First-principles data

compound; space group; system; functional; remark; result; experimental value
Zr4RhGe; I422; (100) surface, 13.1 Å film; r2SCAN+SOC; -; electron work function 3.2 eV; -
FrRuF6; R-3m; (11-20) surface, 8.1 Å film; r2SCAN+D3(BJ); -; CBM depth below vacuum 6.1 eV; -
HfZrTiIn; Pmmm, No. 47; -; PBEsol+DMFT; -; "largest long-lived d-shell local moment in the paramagnetic state 0.297 Bohr magnetons; largest instantaneous d-shell magnetic moment 1.670 Bohr magnetons; quasiparticle mass enhancement 1.132"; -
Co5RhNi5; P1, No. 1; -; DFT (r2SCAN); -; mean atomic volume 11 Å³ per atom; -
MgCu2SnSe4; P-42m, No. 111; I at the Se position (I_Se), 6.25% I doping; DFT (PBEsol); -; DOS within ~0.4 eV of EF 0.146 states/eV per atom; -
InGaS2Se(010); Cm, No. 8; 7.6 Å thick film; hybrid DFT (HSE06); -; ionization energy 6.9 eV; -
Sc2In3; P4/m, No. 83; -; PET-OMAD-S (machine-learned potential); -; enthalpy of formation -0.4 eV/atom; -
NiAuIn4(101); P4/mmm, No. 123; 14.6 Å thick film; DFT (r2SCAN); -; "mean nearest-neighbour distance 2.686 Å; z_max − z_min of the slab's atomic positions 12.92 Å; shortest nearest-neighbor distance 2.623 Å"; -
cubic tin(IV) oxide; Pa-3, No. 205; P at the O position (P_O), on 1 of 16 sublattice sites; hybrid DFT (HSE06); -; "computed largest eigenvalue gap in the neighborhood of the Fermi level 1.150 eV; computed energy gap between occupied and unoccupied states 0.000 eV"; undoped SnO2 (tetragonal): band gap = 3.6 eV (bulk value)
TaNbCr4; I-4m2, No. 119; -; LAK; doubtful: it includes the strain energy of another functional's geometry; mixing energy relative to TaCr2 and NbCr2 in the Fd-3m structure 0.050 meV/atom; -
MoIrAl; -; (001) film, t_film ≈ 11 Å, surface ∥ parent {10-10}_hex, Ru replacing the outermost Al; rev-vdW-DF2; -; magnetization M 0.1 μB per atom; -
Sr2CuGaO3S(100); P4/nmm, No. 129; 3.8 Å thick film; r2SCAN+D4; -; electron work function 3.4 eV; -
IrIn6; P4/mmm, No. 123; Ge at the In position (Ge_In) (site 1 of 3), on 1 of 24 sublattice sites; r2SCAN+SOC; -; DOS within ~0.4 eV of EF 0.392 states/eV per atom; -
ZrNiCuAl; F-43m, No. 216; -; HSE12s; -; computed electronic band gap 0.0 eV; -
MgTaN2; I41/amd, No. 141; -; DFT (PBEsol); -; computed electronic band gap 0.0 eV; -
Ba2Rh; P-3m1; -; DFT (r2SCAN); -; computed electronic band gap 0.0 eV; -
WIr; -; (110) film, around 8 angstroms thick, outermost iridium swapped out for aluminum; DFT (PBEsol); -; electron work function 4.3 eV; -
Al6Ge5; R-3c, No. 167; Mg at the Al position (Mg_Al), on 1 of 24 sublattice sites; hybrid DFT (HSE06); doubtful: it includes the strain energy of another functional's geometry; substitutional energy 0.3 eV; -
Fe3CoNi(110); P4mm, No. 99; 3.5 Å thick film; DFT (r2SCAN); doubtful: it includes the strain energy of another functional's geometry; surface formation energy 2.3 J m-2; -
In2CoNiSb2(11-20); R3m, No. 160; 6.5 Å thick film; hybrid DFT (HSE06); doubtful: it includes the strain energy of another functional's geometry; surface formation energy 0.9 J m-2; -
Ba2CuWO6; I4/mmm; neutral Ba vacancy, 30-atom cell; r2SCAN+D3(BJ); doubtful: the moment doesn't fit the electron count, so bands are partly filled on this k-mesh; "net spin magnetisation per cell 4.68 Bohr magnetons; highest spin magnetic moment among all atomic sites 0.918 Bohr magnetons"; -
Fe7Ga3; C2/m; (110) surface, 10.5 Å film; r2SCAN+rVV10; doubtful: it includes the strain energy of another functional's geometry; surface formation energy 2.5 J m-2; -
Pt2Si (diplatinum silicide); P-62m, No. 189; -; BEEF-vdW; -; DOS within ~0.4 eV of EF 0.213 states/eV per atom; -
YPdAs; P63mc, No. 186; -; DFT (PBEsol); -; frequency of the lowest Γ-point optical mode (negative values denote imaginary frequencies) 84.99 cm-1; -
NdP (neodymium monophosphide); Fm-3m, No. 225; -; hybrid DFT (HSE06); -; highest spin magnetic moment among all atomic sites 2.859 Bohr magnetons; ordered moment = 1.83 μB (for Nd, by neutron diffraction, on a powder)
2H-WS2; P63/mmc; sheet, 2 layers; rev-vdW-DF2; -; CBM depth below vacuum 4.1 eV; WS2 (R3m): electron affinity = 3.62 eV (film, 1 layer, inverse photoemission with UPS)
Pt3TeSSe4; P3m1; Bi substituting for Se (site 4 of 4), 1 in 16; DFT (r2SCAN); doubtful: it includes the strain energy of another functional's geometry; substitutional energy 0.3 eV; -
Au3Ag2In(001); P2/m, No. 10; 19.2 Å thick film; DFT (PBEsol); -; DOS within ~0.2 eV of EF 0.307 states/eV per atom; -
LiCd2La3Pd3; Amm2, No. 38; -; DFT (r2SCAN); -; DOS within ~0.4 eV of EF 0.627 states/eV per atom; -
NiGeO3(0001); R-3, No. 148; 18.2 Å thick film; r2SCAN+rVV10; -; CBM depth below vacuum 3.5 eV; -
BaSi2 (barium silicide); P6/mmm, No. 191; Cu at the Si position (Cu_Si), on 1 of 24 sublattice sites; hybrid DFT (HSE06); doubtful: the cells may differ in a second way, such as a distortion that only some of them made, so their differences needn't come from the stated change; substitutional energy -1.3 eV; -
Sr3ScRhO6; R-3c, No. 167; La at the Sr position (La_Sr), on 1 of 12 sublattice sites; DFT (PBEsol); -; substitutional energy 0.1 eV; -